Computed values

Compound, Space group, experiment, Functional, Remark, Result
zinc-blende mercury selenide, F-43m, a = 6.08 Å (zincblende), PBE, -, unit-cell parameter a 6.264 Å
palladium(II) selenide, P42/mbc, "volume = 19.50 Å³/atom (153 K, diffraction)", PBE+D3, -, cell volume per atom 20 Å3/atom
Ni2In-type GaPtMn, -, -, BLYP, -, m_spin(Mn) 3.72 μ_B
perovskite gadolinium scandate, -, -, HSEsol, in its own antiferromagnetic order, total magnetic moment per atom 0.0 μB/atom
gamma′-trinickel aluminide, -, formation enthalpy = -153.1 kJ/mol, optB88-vdW, -, formation energy -0.4 eV per atom
NiTa2O6, P42/mnm, -, BLYP, "of the electrons alone, at long wavelengths", index of refraction 2.55; optical birefringence 0.0809
rubidium chlorate, R3m, -, "PBEsol, harmonic, on the crystal relaxed again in that", -, highest vibrational frequency at Γ including longitudinal-transverse optical splitting 1003 cm-1
marshite (copper(I) iodide), -, a = 6.06 Å (zincblende), SCAN, -, unit-cell parameter a 6.001 Å
chalcopyrite zinc silicon phosphide, -, -, "PBEsol, at 300 K with vibrations, on the crystal relaxed again in that", -, cell volume per atom 19 Å3/atom
Tl2O, R-3m, formation enthalpy = -178 kJ/mol (298 K), r2SCAN+D3, -, formation energy -0.7 eV per atom
L12 IrMn3, -, -, r²SCAN, -, E_coh 4.56 eV per atom
zinc-blende copper(I) chloride, F-43m, volume = 19.90 Å³/atom (diffraction), r2SCAN+D3, -, cell volume per atom 19 Å3/atom
V2ZnBa2O8, P21/c, -, HSE06+D3, -, formation energy -2.7 eV per atom
rock-salt SrSe, Fm-3m, -, optB86b-vdW, -, elastic stiffness c33 107 GPa; elastic stiffness c44 21.2 GPa; elastic stiffness c66 21.2 GPa
rutile-type nickel fluoride, -, -, B3LYP, in its own antiferromagnetic order, total magnetic moment per atom 0.0 μB/atom
DyFeO3 orthoferrite, -, "volume = 11.31 Å³/atom (293 K, diffraction)", revPBE, -, cell volume per atom 12 Å3/atom